[MEAM (force field)] CrFe2Ni9 [P4/mmm]: atomic volume = 11.2 Å³ per atom
[DFT-HSE06] Nb3Mo3Ni2 [P4mm]: calculated energy band gap = 0.00 eV
[PET-OMat-S (machine-learned potential)] Sc5Ga3N8 [Cmmm]: atomic volume = 11.0 Å³ per atom
[AM05] Ba2Cu2NiO2Se2 [I4/mmm]: electronic density of states near the Fermi level (within about 0.2 eV) = 0.531 states/eV per atom
[r2SCAN+D3(BJ)] TaS2 [R-3m], +2.4% uniaxial strain along [11-20]: atomic volume = 19.8 Å³ per atom; vs experiment: unstrained TaS2 (Fmm2): volume = 35.06 Å³/atom (diffraction)
[DFT-HSE06] GdLi2Au3 [P4/mmm]: magnetic moment per atom = 1.24 μ_B/atom
[PET-OMAD-S+D3(BJ) (machine-learned potential)] C7H7IN2S [P-1], at 2 GPa (remark: doubtful: it relaxed to a cell whose proportions differ from the given one's by over 8%): atomic volume = 10.3 Å³ per atom
[SevenNet-0 (machine-learned potential)] Lu3Si5N9O [Pbcm]: Voigt–Reuss–Hill shear modulus = 101.2 GPa, E_VRH = 254.9 GPa, νH = 0.259, longitudinal sound velocity vl (polycrystalline) = 6.987 km/s, shear sound speed (polycrystalline) = 3.984 km/s, Debye temperature ΘD from the average sound velocity = 581.0 K